With PET-MAD-S 1.6 (machine-learned potential), we obtain for NaNbSe2 (space group P6_3/mmc) a Tr(κ_L)/3 at 300 K of 9.575 W/m-K, a basal-plane (⊥ c) lattice thermal conductivity at T = 300 K of 12.20 W/m-K, a κ_ph ∥ c at 300 K of 4.329 W/m-K and a directionally averaged lattice thermal conductivity at 300 K without isotope scattering of 9.954 W/m-K.
Calculations on KLaTe2 (space group R-3m) with PET-MAD-S 1.6 (machine-learned potential) yield a Tr(κ_L)/3 at 300 K of 2.396 W/m-K, a basal-plane (⊥ c) lattice thermal conductivity at T = 300 K of 2.875 W/m-K, a κ_ph ∥ c at 300 K of 1.436 W/m-K and a directionally averaged lattice thermal conductivity at 300 K without isotope scattering of 2.433 W/m-K.
With PET-OMat-S (machine-learned potential), we obtain for AlGa3P4 (space group P-43m) a Tr(κ_L)/3 at 300 K of 49.80 W/m-K and a directionally averaged lattice thermal conductivity at 300 K without isotope scattering of 51.29 W/m-K.
Calculations on B3 BeSe (at 6 GPa) with PBEsol yield a Tr(κ_L)/3 at 300 K of 128.8 W/m-K and a directionally averaged lattice thermal conductivity at 300 K without isotope scattering of 286.4 W/m-K.
With PET-MAD-S 1.6 (machine-learned potential), we obtain for zinc-blende AsGa a Tr(κ_L)/3 at 300 K of 37.66 W/m-K and a directionally averaged lattice thermal conductivity at 300 K without isotope scattering of 38.53 W/m-K. As measured, it has a thermal conductivity of 0.455 W/(cm K) (zincblende, 300 K).
Calculations on cubic perovskite CsF3Mg with PET-MAD-S 1.6+D3(BJ) (machine-learned potential) yield a Tr(κ_L)/3 at 300 K of 4.443 W/m-K and a directionally averaged lattice thermal conductivity at 300 K without isotope scattering of 4.465 W/m-K.
With PBEsol, we obtain for zinc-blende ZnSe (space group F-43m) (-0.8% uniaxial strain along [001]) a Tr(κ_L)/3 at 300 K of 20.32 W/m-K, a basal-plane (⊥ c) lattice thermal conductivity at T = 300 K of 20.34 W/m-K, a κ_ph ∥ c at 300 K of 20.30 W/m-K and a directionally averaged lattice thermal conductivity at 300 K without isotope scattering of 21.40 W/m-K. In experiments on unstrained ZnSe (F-43m), the thermal conductivity is 0.19 W/(cm K) (300 K, lattice part). In experiments on unstrained ZnSe (cubic, F-43m), the thermal conductivity is 18 W/(m K) (single crystal). In experiments on unstrained ZnSe (sphalerite, F-43m), the thermal conductivity is 19 W/(m K).
Calculations on rock-salt CaS (space group Fm-3m) (at 2 GPa) with PET-OMAD-S (machine-learned potential) yield a Tr(κ_L)/3 at 300 K of 29.88 W/m-K and a directionally averaged lattice thermal conductivity at 300 K without isotope scattering of 31.73 W/m-K.
Calculations on AlB2N3 (space group I-4m2) (+1% biaxial strain in the (100) plane) with PET-OMat-S (machine-learned potential) yield a Tr(κ_L)/3 at 300 K of 137.9 W/m-K, a basal-plane (⊥ c) lattice thermal conductivity at T = 300 K of 160.4 W/m-K and a directionally averaged lattice thermal conductivity at 300 K without isotope scattering of 147.5 W/m-K.
Calculations on InAl2Sb3 (space group I-4m2) with PET-OMat-S+D3(BJ) (machine-learned potential) yield a Tr(κ_L)/3 at 300 K of 13.35 W/m-K, a basal-plane (⊥ c) lattice thermal conductivity at T = 300 K of 14.98 W/m-K and a directionally averaged lattice thermal conductivity at 300 K without isotope scattering of 13.45 W/m-K.
With PET-OMat-S (machine-learned potential), we obtain for wurtzite BeTe (space group P63mc) a Tr(κ_L)/3 at 300 K of 60.41 W/m-K, a basal-plane (⊥ c) lattice thermal conductivity at T = 300 K of 61.57 W/m-K, a κ_ph ∥ c at 300 K of 58.10 W/m-K and a directionally averaged lattice thermal conductivity at 300 K without isotope scattering of 114.8 W/m-K.
With PBEsol, we obtain for Al2PSb (space group P3m1) (remark: doubtful) a Tr(κ_L)/3 at 300 K of 25.03 W/m-K, a κ_ph ∥ c at 300 K of 16.39 W/m-K and a directionally averaged lattice thermal conductivity at 300 K without isotope scattering of 25.34 W/m-K.
Calculations on alpha-B (space group R-3m) with PET-MAD-S 1.6 (machine-learned potential) yield a Tr(κ_L)/3 at 300 K of 95.99 W/m-K, a basal-plane (⊥ c) lattice thermal conductivity at T = 300 K of 88.00 W/m-K, a κ_ph ∥ c at 300 K of 112.0 W/m-K and a directionally averaged lattice thermal conductivity at 300 K without isotope scattering of 109.8 W/m-K. Measurements on B (β-B, R-3m) find a thermal conductivity of 27 W/(m K). Measurements on B (β-rhombohedral, R-3m) find a thermal conductivity of 27.4 W/(m K) (298 K).
Calculations on cubic BaF2 (space group Fm-3m) (+1.2% uniaxial strain along [001]) with PET-OMat-S+D3(BJ) (machine-learned potential) yield a Tr(κ_L)/3 at 300 K of 6.374 W/m-K, a basal-plane (⊥ c) lattice thermal conductivity at T = 300 K of 6.291 W/m-K, a κ_ph ∥ c at 300 K of 6.541 W/m-K and a directionally averaged lattice thermal conductivity at 300 K without isotope scattering of 6.389 W/m-K. In the lab, unstrained BaF2 (Fm-3m) shows a thermal conductivity of 11 W/(m K) (single crystal, 300 K). In the lab, unstrained BaF2 (cubic, Fm-3m) shows a thermal conductivity of 11.7 W/(m K) (286 K). In the lab, unstrained BaF2 (fluorite, Fm-3m) shows a thermal conductivity of 0.11 W/(cm K) (single crystal, 323 K).
With PET-OMAD-S+D3(BJ) (machine-learned potential), we obtain for zinc-blende CdTe (space group F-43m) (+1.5% biaxial strain in the (001) plane) a Tr(κ_L)/3 at 300 K of 5.878 W/m-K, a basal-plane (⊥ c) lattice thermal conductivity at T = 300 K of 5.934 W/m-K, a κ_ph ∥ c at 300 K of 5.768 W/m-K and a directionally averaged lattice thermal conductivity at 300 K without isotope scattering of 6.031 W/m-K. Experimentally, unstrained CdTe (F-43m) has a thermal conductivity of 0.06 W/(cm K) (300 K) and a thermal conductivity of 7.5 W/(m K) (300 K). Experimentally, unstrained CdTe (zincblende, F-43m) has a thermal conductivity of 0.06 W/(cm K), or 6 W/(m K).
Calculations on wurtzite GeC (space group P63mc) (at 4.5 GPa) with PET-OMAD-S+D3(BJ) (machine-learned potential) yield a Tr(κ_L)/3 at 300 K of 288.9 W/m-K, a basal-plane (⊥ c) lattice thermal conductivity at T = 300 K of 297.2 W/m-K, a κ_ph ∥ c at 300 K of 272.4 W/m-K and a directionally averaged lattice thermal conductivity at 300 K without isotope scattering of 989.1 W/m-K.
With PET-MAD-S 1.6 (machine-learned potential), we obtain for zinc-blende InP (space group F-43m) (-0.75% biaxial strain in the (001) plane) a Tr(κ_L)/3 at 300 K of 75.54 W/m-K, a basal-plane (⊥ c) lattice thermal conductivity at T = 300 K of 73.95 W/m-K, a κ_ph ∥ c at 300 K of 78.72 W/m-K and a directionally averaged lattice thermal conductivity at 300 K without isotope scattering of 76.33 W/m-K. In experiments on unstrained InP (F-43m), the thermal conductivity is 68 W/(m K) (300 K, handbook value). In experiments on unstrained InP (zincblende, F-43m), the thermal conductivity is 68 W/(m K) (298 K).
Calculations on SeTeZn2 (space group P-4m2) (at 4 GPa) with PET-MAD-S 1.6 (machine-learned potential) yield a Tr(κ_L)/3 at 300 K of 18.00 W/m-K, a basal-plane (⊥ c) lattice thermal conductivity at T = 300 K of 18.42 W/m-K, a κ_ph ∥ c at 300 K of 17.18 W/m-K and a directionally averaged lattice thermal conductivity at 300 K without isotope scattering of 18.96 W/m-K.
Calculations on wurtzite CdS with PET-OMat-S (machine-learned potential) yield a Tr(κ_L)/3 at 300 K of 14.99 W/m-K, a basal-plane (⊥ c) lattice thermal conductivity at T = 300 K of 14.50 W/m-K, a κ_ph ∥ c at 300 K of 15.97 W/m-K and a directionally averaged lattice thermal conductivity at 300 K without isotope scattering of 15.71 W/m-K. As measured, it has a thermal conductivity of 0.16 W/(cm K), or 16 W/(m K) (283 K), a thermal conductivity of 14 W/(m K) (greenockite, in the basal plane) and a thermal conductivity of 16 W/(m K) (greenockite, along c).
Calculations on B1 BaSe (at 4 GPa) with PET-OMAD-S (machine-learned potential) yield a Tr(κ_L)/3 at 300 K of 10.89 W/m-K and a directionally averaged lattice thermal conductivity at 300 K without isotope scattering of 11.10 W/m-K.
With PET-OMAD-S (machine-learned potential), we obtain for cubic Li2S (at 6 GPa) a Tr(κ_L)/3 at 300 K of 25.93 W/m-K and a directionally averaged lattice thermal conductivity at 300 K without isotope scattering of 27.39 W/m-K.
With PBEsol, we obtain for zinc-blende MgSe (space group F-43m) a Tr(κ_L)/3 at 300 K of 18.54 W/m-K and a directionally averaged lattice thermal conductivity at 300 K without isotope scattering of 19.83 W/m-K.
With PET-OMat-S (machine-learned potential), we obtain for cubic perovskite KO3Ta a Tr(κ_L)/3 at 300 K of 9.949 W/m-K and a directionally averaged lattice thermal conductivity at 300 K without isotope scattering of 9.999 W/m-K. Experimentally, it has a thermal conductivity of 13.4 W/(m K) (300 K, 3-omega).
With PET-OMat-S (machine-learned potential), we obtain for B3 AlP (-1% biaxial strain in the (001) plane) a Tr(κ_L)/3 at 300 K of 89.35 W/m-K, a basal-plane (⊥ c) lattice thermal conductivity at T = 300 K of 87.45 W/m-K, a κ_ph ∥ c at 300 K of 93.16 W/m-K and a directionally averaged lattice thermal conductivity at 300 K without isotope scattering of 89.35 W/m-K. When unstrained AlP (F-43m) is measured, the thermal conductivity is 0.9 W/(cm K) (300 K). When unstrained AlP (zincblende, F-43m) is measured, the thermal conductivity is 0.9 W/(cm K).
Calculations on LiS2Sc (space group R-3m) (at 8 GPa) with PET-OMat-S (machine-learned potential) yield a Tr(κ_L)/3 at 300 K of 8.793 W/m-K, a basal-plane (⊥ c) lattice thermal conductivity at T = 300 K of 10.53 W/m-K, a κ_ph ∥ c at 300 K of 5.330 W/m-K and a directionally averaged lattice thermal conductivity at 300 K without isotope scattering of 8.906 W/m-K.
With PET-MAD-S 1.6 (machine-learned potential), we obtain for CaF2 (space group Fm-3m) a Tr(κ_L)/3 at 300 K of 8.770 W/m-K and a directionally averaged lattice thermal conductivity at 300 K without isotope scattering of 8.810 W/m-K. Experiment gives CaF2 (Fm-3m) a thermal conductivity of 10 W/(m K) (295 K).
With PET-MAD-S 1.6+D3(BJ) (machine-learned potential), we obtain for Föppl-structure LiO (at 6 GPa) a Tr(κ_L)/3 at 300 K of 14.33 W/m-K, a basal-plane (⊥ c) lattice thermal conductivity at T = 300 K of 16.19 W/m-K, a κ_ph ∥ c at 300 K of 10.60 W/m-K and a directionally averaged lattice thermal conductivity at 300 K without isotope scattering of 14.59 W/m-K.
With PET-MAD-S 1.6 (machine-learned potential), we obtain for Sr3NBi (space group Pm-3m) a Tr(κ_L)/3 at 300 K of 2.919 W/m-K and a directionally averaged lattice thermal conductivity at 300 K without isotope scattering of 2.926 W/m-K.
Calculations on zinc-blende AlAs (space group F-43m) with PBEsol yield a Tr(κ_L)/3 at 300 K of 73.49 W/m-K and a directionally averaged lattice thermal conductivity at 300 K without isotope scattering of 73.49 W/m-K. As measured, AlAs (F-43m) has a thermal conductivity of 0.91 W/(cm K) (zincblende, 300 K).
Calculations on InN2Sc (space group P4/mmm) (at 6 GPa) with PET-OMat-S (machine-learned potential) yield a Tr(κ_L)/3 at 300 K of 17.60 W/m-K, a basal-plane (⊥ c) lattice thermal conductivity at T = 300 K of 19.24 W/m-K, a κ_ph ∥ c at 300 K of 14.31 W/m-K and a directionally averaged lattice thermal conductivity at 300 K without isotope scattering of 17.61 W/m-K.
With PET-MAD-S 1.6 (machine-learned potential), we obtain for O2Si (space group I4_1/amd) a Tr(κ_L)/3 at 300 K of 77.92 W/m-K, a basal-plane (⊥ c) lattice thermal conductivity at T = 300 K of 79.05 W/m-K, a κ_ph ∥ c at 300 K of 75.66 W/m-K and a directionally averaged lattice thermal conductivity at 300 K without isotope scattering of 78.82 W/m-K. In the lab, O2Si (amorphous, vitreous silica) shows a thermal conductivity of 1.34 W/(m K) (300 K). In the lab, O2Si (low quartz, P3121) shows a thermal conductivity of 10.4 W/(m K) (single crystal, along c, 298 K). In the lab, O2Si (α-quartz, P3121) shows a thermal conductivity of 0.0621 W/(cm K) (single crystal, in the basal plane, 300 K).
With PBEsol, we obtain for c-BP (at 6 GPa) a Tr(κ_L)/3 at 300 K of 611.9 W/m-K and a directionally averaged lattice thermal conductivity at 300 K without isotope scattering of 698.5 W/m-K. In experiments on BP (F-43m) at ambient pressure, the thermal conductivity is 350 W/(m K) (300 K).